Calculated properties

We ran DFT (PBEsol) on La2YScO6 (space group R3) and found that its mean electronic relative permittivity is 4.636, its long-wavelength refractive index (mean over directions) is 2.153 and its birefringence (extraordinary less ordinary index) is -0.047.
We ran TM on SrZn2Ag3 (space group P6/mmm) (lattice parameters set to SrMg2Ag3 values) and found that its density of states within about 0.2 eV of the Fermi level is 0.324 states/eV per atom.
When fluorite-type purple plague is calculated with DFT (PBEsol), the volume is 18.1 Å³/atom. Experimentally, it has a volume of 18.00 Å³/atom (diffraction).
We ran r2SCAN meta-GGA on CoCu2Pd2 (space group P3m1) (16 GPa) and found that its density of states within about 0.2 eV of the Fermi level is 0.656 states/eV per atom, its spin polarisation near the Fermi level is -66.74 % and its largest spin moment on one atom is 2.080 μB.